Computed values

1. cubic ZrCaF6 (Fm-3m), (001) facet, 4.3 Å thick: HISS calculated smallest direct gap 9.181 eV
2. ZnCsAs (P-6m2), (11-20) facet, 4.2 Å thick: r2SCAN meta-GGA calculated smallest direct gap 1.653 eV
3. SnBiSe3 (P21/m), (010) surface, 8.1 Å film: WC calculated smallest direct gap 0.921 eV
4. HgCd3O4 (Pmn2_1), (010) facet, 12.7 Å thick: DFT-LDA (remark: doubtful: the gap is so narrow that the bands may be crossed or inverted) calculated smallest direct gap 0.118 eV
5. AlGeO3 (P-31m), (10-10) facet, 8.4 Å thick: HSE06 hybrid DFT calculated smallest direct gap 4.590 eV
6. Ta2Se3 (P2_1/m), (110) facet, 8.9 Å thick: GAM (remark: doubtful: the gap is so narrow that the bands may be crossed or inverted) calculated smallest direct gap 0.136 eV
7. Be3N2 (P6_3/mmc), (10-10) facet, 4.9 Å thick: DFT-LDA calculated smallest direct gap 3.522 eV [experiment: Be3N2 (Ia-3): band gap 3.8 eV (film, ellipsometry)]
8. ThNa2F6 (P-31m), (11-20) facet, 5.6 Å thick: HSE06 hybrid DFT calculated smallest direct gap 8.036 eV
9. Zn2Cd3S2Te3 (R3m), (11-20) facet, 8.5 Å thick: DFT (PBEsol) calculated smallest direct gap 1.546 eV
10. HfZr2S3Te3 (P1), sheet, 1 layer: HSE12s calculated smallest direct gap 0.542 eV
11. Sn3SeTe2 (P-3m1), (11-20) surface, 8.7 Å film: DFT (PBEsol) calculated smallest direct gap 0.545 eV
12. Ga3InSe3S (Pm): HSE06+D3 calculated smallest direct gap 1.786 eV, hole mass (harmonic mean over directions) 0.380 m_e